Simulation summary

crystal  space group  case  method  remark  result  measured
cadmium sulfide  P6₃mc  keeping the CdSe lattice  GGA-PBE  -  GH 18.38 GPa; isotropic Young's modulus in the Voigt–Reuss–Hill (VRH) scheme 45.12 GPa; elastic stiffness constant C11 53.95 GPa; elastic stiffness constant C12 17.19 GPa; elastic stiffness constant C13 12.11 GPa  unstrained CdS (P63mc): shear modulus 15 GPa, C11 90.7 GPa, C13 51 GPa; unstrained CdS (hexagonal, P63mc): Young's modulus 42 GPa (293 K, polycrystal average from single-crystal data); unstrained CdS (wurtzite, P63mc): C12 58.1 GPa (300 K)
ordered HfSn₀.₅Si₀.₅O₄  I4̄m2  -  SevenNet-0 (machine-learned potential)  -  GH 61.55 GPa; isotropic Young's modulus in the Voigt–Reuss–Hill (VRH) scheme 167.1 GPa; elastic stiffness constant C11 314.1 GPa; elastic stiffness constant C12 119.7 GPa; elastic stiffness constant C13 125.3 GPa; elastic stiffness constant C33 401.1 GPa  -
CrMoN₂  P3̄m1  -  MACE-MPA-0 (machine-learned potential)  -  GH 175.6 GPa; isotropic Young's modulus in the Voigt–Reuss–Hill (VRH) scheme 455.7 GPa; elastic stiffness constant C11 575.6 GPa; elastic stiffness constant C12 224.1 GPa; elastic stiffness constant C13 278.5 GPa; elastic stiffness constant C33 696.9 GPa  -
Pb2HfTiO6  Fm-3m  -  MACE-MPA-0 (machine-learned potential)  -  GH 42.22 GPa; isotropic Young's modulus in the Voigt–Reuss–Hill (VRH) scheme 117.2 GPa; elastic stiffness constant C11 294.5 GPa; elastic stiffness constant C12 112.9 GPa; elastic stiffness constant C44 23.84 GPa; ν_VRH 0.387  -
S₂MoO₉  Cmmm  -  PET-OMat-S (machine-learned potential)  -  GH 123.0 GPa; isotropic Young's modulus in the Voigt–Reuss–Hill (VRH) scheme 290.6 GPa  -
t-zirconia  -  -  GGA-PBEsol  doubtful  GH 76.81 GPa; isotropic Young's modulus in the Voigt–Reuss–Hill (VRH) scheme 203.1 GPa; ν_VRH 0.322; vL (polycrystal) 6.904 km s⁻¹; polycrystalline transverse sound velocity 3.535 km s⁻¹  Young's modulus 205 GPa (298 K, partially stabilised with 3 mol% Y2O3), Poisson's ratio 0.31 (298 K, partially stabilised with 3 mol% Y2O3); ZrO2 (monoclinic, P21/c): shear modulus 96 GPa (polycrystal, 298 K); ZrO2 (phase not stated): longitudinal speed of sound 7020 m/s (ceramic, sample density 5.70 g/cm3), transverse speed of sound 3660 m/s (ceramic, sample density 5.70 g/cm3)
ordered Ba₀.₅Sr₀.₅Hf₀.₅Ti₀.₅O₃  Pmmm  -  GGA-PBEsol  -  GH 105.2 GPa; isotropic Young's modulus in the Voigt–Reuss–Hill (VRH) scheme 263.2 GPa  -
pyrite-type ruthenium disulfide  Pa3̄  -  r²SCAN  -  GH 132.1 GPa; isotropic Young's modulus in the Voigt–Reuss–Hill (VRH) scheme 319.6 GPa; elastic stiffness constant C11 430.7 GPa; elastic stiffness constant C12 59.59 GPa; elastic stiffness constant C44 105.0 GPa  -
Re₃MoO₁₂  Im3̄m  -  PET-OMAD-S (machine-learned potential)  -  GH 129.0 GPa; isotropic Young's modulus in the Voigt–Reuss–Hill (VRH) scheme 328.1 GPa; ν_VRH 0.272; vL (polycrystal) 7.888 km s⁻¹; polycrystalline transverse sound velocity 4.414 km s⁻¹; Debye temperature from elastic constants 617.9 K  -
β-indium(III) selenide  R3̄m  keeping the Sb₂Se₃ lattice  PBE+D3(BJ)  -  GH 16.05 GPa; isotropic Young's modulus in the Voigt–Reuss–Hill (VRH) scheme 39.40 GPa; elastic stiffness constant C11 83.13 GPa; elastic stiffness constant C12 27.96 GPa; elastic stiffness constant C13 9.98 GPa; elastic stiffness constant C33 18.28 GPa  -
La8N4Te3Se3  Pm  -  MACE-MPA-0 (machine-learned potential)  -  GH 24.13 GPa; isotropic Young's modulus in the Voigt–Reuss–Hill (VRH) scheme 62.95 GPa  -
inverse perovskite Ba₃PbO  -  -  SevenNet-l3i5 (machine-learned potential)  -  GH 15.73 GPa; isotropic Young's modulus in the Voigt–Reuss–Hill (VRH) scheme 41.46 GPa; elastic stiffness constant C11 56.86 GPa; elastic stiffness constant C12 28.48 GPa; elastic stiffness constant C44 16.85 GPa; ν_VRH 0.318  -
face-centered cubic titanium  -  -  EAM (force field)  -  GH 34.05 GPa; isotropic Young's modulus in the Voigt–Reuss–Hill (VRH) scheme 91.59 GPa; elastic stiffness constant C11 120.0 GPa; elastic stiffness constant C12 87.88 GPa; elastic stiffness constant C44 56.03 GPa  Ti (P63/mmc): shear modulus 45 GPa; Ti (hcp, P63/mmc): Young's modulus 116 GPa
ordered Nb₀.₅Ta₀.₅Al₅  R3̄  -  PET-OMAD-S (machine-learned potential)  -  GH 81.63 GPa; isotropic Young's modulus in the Voigt–Reuss–Hill (VRH) scheme 193.7 GPa; elastic stiffness constant C11 183.0 GPa; elastic stiffness constant C12 37.96 GPa; elastic stiffness constant C13 65.79 GPa; elastic stiffness constant C33 237.5 GPa  -
ordered ZnSe₀.₅Te₀.₅  Pmmm  -  GGA-PBE  -  GH 33.57 GPa; isotropic Young's modulus in the Voigt–Reuss–Hill (VRH) scheme 86.89 GPa; highest zone-center phonon frequency of the computed cell 169.5 cm⁻¹; ν_VRH 0.294; vL (polycrystal) 4.203 km s⁻¹; polycrystalline transverse sound velocity 2.270 km s⁻¹  -
ordered AlP₀.₇₅As₀.₂₅  R3̄m  -  SevenNet-0 (machine-learned potential)  -  GH 57.92 GPa; isotropic Young's modulus in the Voigt–Reuss–Hill (VRH) scheme 148.6 GPa; elastic stiffness constant C11 188.5 GPa; elastic stiffness constant C12 72.01 GPa; elastic stiffness constant C13 81.37 GPa; elastic stiffness constant C33 180.2 GPa  -
InGa₂PAs₂  P3m1  -  GGA-PBE  -  GH 35.03 GPa; isotropic Young's modulus in the Voigt–Reuss–Hill (VRH) scheme 87.70 GPa; elastic stiffness constant C11 108.5 GPa; elastic stiffness constant C12 34.97 GPa; elastic stiffness constant C13 29.29 GPa; elastic stiffness constant C33 126.4 GPa  -
ordered Cd₀.₂₅Zn₀.₇₅Te  P4̄3m  -  LDA  -  GH 20.51 GPa; isotropic Young's modulus in the Voigt–Reuss–Hill (VRH) scheme 54.91 GPa; elastic stiffness constant C11 74.35 GPa; elastic stiffness constant C12 47.68 GPa; elastic stiffness constant C44 27.38 GPa  -
NiAgCu2  R3m  -  EAM (force field)  -  GH 28.22 GPa; isotropic Young's modulus in the Voigt–Reuss–Hill (VRH) scheme 78.37 GPa; elastic stiffness constant C11 159.2 GPa; elastic stiffness constant C12 92.81 GPa; elastic stiffness constant C13 86.47 GPa; elastic stiffness constant C33 208.4 GPa  -
NbMoCN  P3m1  -  PET-MAD-S 1.6 (machine-learned potential)  -  GH 179.3 GPa; isotropic Young's modulus in the Voigt–Reuss–Hill (VRH) scheme 450.4 GPa; elastic stiffness constant C11 482.6 GPa; elastic stiffness constant C12 171.3 GPa; elastic stiffness constant C13 225.4 GPa; elastic stiffness constant C33 589.2 GPa  -
TaPO  P2₁/c  -  MACE-MPA-0 (machine-learned potential)  -  GH 37.59 GPa; isotropic Young's modulus in the Voigt–Reuss–Hill (VRH) scheme 101.7 GPa; ν_VRH 0.352; vL (polycrystal) 4.337 km s⁻¹; polycrystalline transverse sound velocity 2.071 km s⁻¹; Debye temperature from elastic constants 285.1 K  -
ZrNi₆Ge₃Si₃  P6̄m2  -  PET-OMat-S (machine-learned potential)  -  GH 69.34 GPa; isotropic Young's modulus in the Voigt–Reuss–Hill (VRH) scheme 180.8 GPa; elastic stiffness constant C11 219.2 GPa; elastic stiffness constant C12 103.5 GPa; elastic stiffness constant C13 104.5 GPa; elastic stiffness constant C33 343.4 GPa  -
PbCd₄S₅  I4/mmm  -  PET-MAD-S 1.6 (machine-learned potential)  -  GH 32.85 GPa; isotropic Young's modulus in the Voigt–Reuss–Hill (VRH) scheme 85.19 GPa; elastic stiffness constant C11 106.2 GPa; elastic stiffness constant C12 50.89 GPa; elastic stiffness constant C13 47.09 GPa; elastic stiffness constant C33 126.7 GPa  -
CoCu₂  I4/mmm  -  MEAM (force field)  -  GH 61.95 GPa; isotropic Young's modulus in the Voigt–Reuss–Hill (VRH) scheme 164.5 GPa; elastic stiffness constant C11 254.5 GPa; elastic stiffness constant C12 81.38 GPa; elastic stiffness constant C13 136.5 GPa; elastic stiffness constant C33 216.1 GPa  -